Computed values

LaCeIr2Ga6 (Amm2) was studied in PBEsol+SOC, where its mean density of states in a window of roughly ±0.2 eV centred on EF equals 1.248 states/eV per atom.

Within HSE06, WCoNiSi₃ (Pmm2, No. 25) is found to have a mean density of states in a window of roughly ±0.4 eV centred on EF of 0.425 states/eV per atom.

wurtzite beryllium monosulfide was studied in PET-OMat-S (machine-learned potential), where its atomic volume equals 14.5 Å³/atom.

AlB2-type hafnium diboride (P6/mmm, No. 191) was studied in HSE12s, where its mean density of states in a window of roughly ±0.4 eV centred on EF equals 0.084 states/eV per atom.

Ir₂CoNiCu₂Al₆ (I4mm, No. 107) was studied in LAK, where its mean density of states in a window of roughly ±0.4 eV centred on EF equals 0.282 states/eV per atom.

Within HSE12s, SrAuH₃ (R3m, No. 160) is found to have an electron effective mass m* of 0.34 m_e.

Within LDA, Zr₃Rh₂PdAl₃ (P-62m, No. 189) is found to have an atomic volume of 16.7 Å³/atom.

γ''-NbNi3 (I4/mmm) (+1% uniaxial strain along [001]) was studied in r²SCAN+rVV10, where its atomic volume equals 12.0 Å³/atom. Experiment gives unstrained NbNi3 (I4/mmm) a volume of 12.14 Å³/atom (diffraction).

Within MACE-MPA-0 (machine-learned potential), ZrTa₂VSi₂ (Cm, No. 8) is found to have a min. optical phonon freq. at Γ (imag. as negative) of 81.24 cm⁻¹.

TiMoC (P31m, No. 157) was studied in PET-OMat-S (machine-learned potential), where its B0 equals 234 GPa.

Within HISS, Sr₆S₅ (C2/m, No. 12) (cell parameters taken from Ca₆S₅) is found to have a computed VBM–CBM gap of 0.50 eV.

aluminium diboride (P6/mmm, No. 191) was studied in r2SCAN, where its atomic volume equals 8.4 Å³/atom.

Mg3Hf2TiIr3Al3 (Imm2) (+1.5% biaxial strain in the (001) plane) was studied in DD-PBE0, where its computed VBM–CBM gap equals 1.23 eV.

GaAlB₂N₄ (Amm2, No. 38) ((001) plane strained biaxially by -2.25%) was studied in r2SCAN, where its a-axis lattice constant equals 2.749 angstrom, its lattice constant b equals 5.494 angstrom, its lattice parameter c equals 8.466 angstrom, its ρ equals 4.528 g cm⁻³, its average distance from each atom to its closest neighbor equals 1.677 angstrom and its minimum first-shell coordination distance d_min of Ga equals 1.876 angstrom.

Within r2SCAN, Zr₆CSb (R-3, No. 148) is found to have an E_f of -0.49 eV per atom.

Within LDA, LiLuNiSn (F-43m, No. 216) ((001) plane strained biaxially by -1%) is found to have an E_strain of 1.981 meV atom⁻¹ and an avg. in-plane stress (+ = tension) of -2.083 GPa.